{"compound": "Ca3As2P", "space_group": "P-62m", "system": "+1.5% uniaxial strain along [0001]", "method": "SevenNet-0 (machine-learned potential)", "remark": "without LO-TO splitting", "ω_max(Γ) [1/cm]": 378}
{"compound": "ordered Mg0.25Hg0.25Zn0.5Se", "space_group": "P-4m2", "method": "r2SCAN+SOC", "volume per atom [A^3/atom]": 25.1}
{"compound": "lanthanum yttrium oxide", "space_group": "P2_1/m", "method": "PBEsol", "remark": "without LO-TO splitting", "ω_max(Γ) [1/cm]": 543}
{"compound": "KErS2", "space_group": "R-3m", "method": "HSEsol", "remark": "not the ground state", "magnetization M [μB per atom]": 0.75}
{"compound": "Ag3PdAuSn", "space_group": "P1", "method": "PET-OMat-S (machine-learned potential)", "VRH shear modulus G [GPa]": 22.64, "VRH-averaged elastic modulus E [GPa]": 63.04, "highest Γ-point phonon frequency of the simulation cell [1/cm]": 149.6, "energy of mixing ΔE_mix (reference states: Ag4AuSn and Pd4AuSn, both in space group C2) [meV/atom]": -28.19, "VRH Poisson's ratio": 0.392, "speed of sound (longitudinal, polycrystalline) [km/s]": 3.348}
{"compound": "Ag2Zn", "space_group": "I4/mmm", "method": "HSE12s", "remark": "without LO-TO splitting", "ω_max(Γ) [1/cm]": 154}
{"compound": "CdHOBr", "space_group": "P6_3mc", "method": "r2SCAN", "volume per atom [A^3/atom]": 16.4}
{"compound": "gadolinium pyrosilicate", "space_group": "C2/m", "system": "biaxially strained by -0.75% in the (100) plane", "measured": "unstrained Gd2Si2O7 (P-1): volume 12.29 Å³/atom (diffraction)", "method": "r2SCAN", "volume per atom [A^3/atom]": 13.3}